{"formula": "SrMg₇Al₅", "sg": "Cm", "case": "neutral Mg monovacancy (V_Mg) (next to 5 Al, 5 Mg and 2 Sr), 26-atom simulation cell", "xc": "r²SCAN", "mean radial displacement of the defect's first coordination shell (positive outward) [angstrom]": -0.035, "maximum atomic displacement in the host lattice [angstrom]": 0.065}
{"formula": "Zn₅Se₃Te₂", "sg": "R3m", "xc": "SCAN+rVV10", "theoretical minimum direct band gap [eV]": 0.750}
{"formula": "Ti5Rh4Pt", "sg": "P4/mmm", "case": "(101) surface, 11.4 Å film", "xc": "r2SCAN+SOC", "remark": "doubtful: it includes the strain energy of another functional's geometry", "E_surf [J/m^2]": 2.22}
{"formula": "LaScNi2Sn2", "sg": "C2/m", "case": "neutral Sc vacancy, 24-atom cell", "xc": "HSE", "near-Fermi-level density of states (DOS, window half-width ≈ 0.4 eV) [states/eV per atom]": 0.499}
{"formula": "Ge₂Sb₂SeTe₄(010) slab", "sg": "Cm", "case": "t_film = 11.8 Å", "xc": "GGA-PBEsol", "E_surf [J/m^2]": 0.22}
{"formula": "wolframite-type magnesium molybdate", "sg": "P2/c", "observed": "MgMoO4 (C2/m): volume 13.23 Å³/atom (293 K, diffraction)", "xc": "MACE-MPA-0 (machine-learned potential)", "average volume per atom [A^3/atom]": 11.4}
{"formula": "Hg3SSe2", "sg": "Cmc21", "xc": "r²SCAN", "cell parameter a [angstrom]": 12.96, "cell length b [angstrom]": 7.474, "lattice parameter c [angstrom]": 7.061, "ρ [g/cm^3]": 7.691, "average nearest-neighbour interatomic distance [angstrom]": 2.608, "mean interatomic distance between sulfur and its 4 nearest neighbouring atoms [angstrom]": 2.575}
{"formula": "ScInSi2O7", "sg": "Imma", "xc": "DFT-LDA", "remark": "doubtful: it includes the strain energy of another functional's geometry", "alloy formation enthalpy from the Fd-3m parent compounds In₂Si₂O₇ and Sc₂Si₂O₇ [meV atom⁻¹]": 13.38}